DFT results

In experiments on unstrained TiS3 (P21/m), the volume is 18.12 Å³/atom (293 K, diffraction). HSE06+D3(BJ) predicts that titanium trisulphide (TiS3) in Cmcm, orthorhombic (biaxially strained by +1.5% in the (010) plane) has a volume of 17.9 Å³/atom. PET-OMat-S (machine-learned potential) predicts that Ba4AsI5 in C2/m, monoclinic has a volume of 51.1 Å³/atom. r2SCAN+SOC predicts that ScZn2 in P-3m1, trigonal has a volume of 16.7 Å³/atom. PET-OMat-S (machine-learned potential) predicts that BaRhIrGa2 in I-4m2, tetragonal has a volume of 21.4 Å³/atom. When TaNi2Ga (Fm-3m) is measured, the volume is 13.05 Å³/atom (diffraction). r2SCAN+rVV10 predicts that TaNi2Ga in P4/mmm, tetragonal has a volume of 12.8 Å³/atom. r2SCAN+rVV10 predicts that Mg4Cu3AgAl4 in P2/m, monoclinic has a volume of 16.1 Å³/atom. DFT-PBEsol gives GeSe2 in P3121 a volume of 26.1 Å³/atom. HSE06+D3(BJ) gives V2CAsP in P2/m, monoclinic a volume of 11.5 Å³/atom. TM gives ZrAgZn2 in P4/mmm a volume of 17.0 Å³/atom. DFT-PBEsol gives Mg3HgO4 in C2/m, monoclinic a volume of 10.7 Å³/atom. When unstrained Mn2AlB2 (Cmmm) is measured, the volume is 9.35 Å³/atom (diffraction). DFT-r2SCAN gives Mn2AlB2 MAB phase in Cmmm (+1% biaxial strain in the (001) plane) a volume of 9.1 Å³/atom. HISS predicts that Ba2Cu2HfSeS4 in C2/m has a volume of 23.3 Å³/atom. BEEF-vdW gives CaPdAlSi2 in I-4m2 a volume of 17.9 Å³/atom. DFT-PBEsol predicts that Ga3Al2PAs4 in R3m, rhombohedral has a volume of 22.2 Å³/atom. When unstrained WSe2 (P63/mmc) is measured, the volume is 20.15 Å³/atom (diffraction). rVV10 predicts that 2H-tungsten(IV) selenide (biaxially strained by +1.5% in the (0001) plane) has a volume of 22.0 Å³/atom. DFT-PBEsol predicts that LiAgPb2Br6 in R3 has a volume of 29.7 Å³/atom. MS-B86bl predicts that Cu6SiO8 in F-43m, cubic has a volume of 15.1 Å³/atom. Measurements on unstrained WS2 (R3m) find a volume of 17.74 Å³/atom (diffraction). r2SCAN+D3(BJ) predicts that 3R-tungsten(IV) sulfide in R3m, rhombohedral (biaxially strained by +2.4% in the (0001) plane) has a volume of 18.6 Å³/atom. Measurements on Ti2CS (P63/mmc) find a volume of 12.49 Å³/atom (diffraction). WC gives Ti2CS in R3m, rhombohedral a volume of 12.2 Å³/atom. As measured, TiCu2Al (Fm-3m) has a volume of 13.66 Å³/atom (diffraction). DFT (LDA) predicts that Heusler TiCu2Al has a volume of 12.8 Å³/atom. r2SCAN+D3(BJ) predicts that ZnN2F2 in C2/m, monoclinic has a volume of 13.8 Å³/atom. MS0 gives Mg2HfTiO6 in R3 a volume of 10.8 Å³/atom. Experiment gives CaSi2 (P-3m1) a volume of 22.25 Å³/atom (diffraction). r2SCAN+SOC gives AlB2-type calcium disilicide in P6/mmm, hexagonal a volume of 20.3 Å³/atom. MACE-MPA-0 (machine-learned potential) predicts that PdPtNi2GeSi in P4mm has a volume of 13.4 Å³/atom. DFT-PBEsol gives TiNbAl6 in Cmmm a volume of 15.6 Å³/atom. DFT-HSE06 predicts that YSc2In3Te6 in C2/m, monoclinic has a volume of 32.0 Å³/atom. PET-OMAD-S (machine-learned potential) gives Ba2GeAl in R3m, rhombohedral a volume of 37.0 Å³/atom. DFT-r2SCAN predicts that AgGa2Zn5 in I4/mmm, tetragonal has a volume of 15.4 Å³/atom. SevenNet-l3i5 (machine-learned potential) gives Cr3SnGe2 in P6/mmm, hexagonal a volume of 16.2 Å³/atom. DFT-PBEsol gives VRu2Zn in P4/mmm (-0.5% uniaxial strain along [110]) a volume of 13.1 Å³/atom. BEEF-vdW predicts that LiCdPTe4 in I-4 has a volume of 35.3 Å³/atom. TPSS gives MgCdS2 in P-4m2 (-2.4% biaxial strain in the (001) plane) a volume of 24.1 Å³/atom.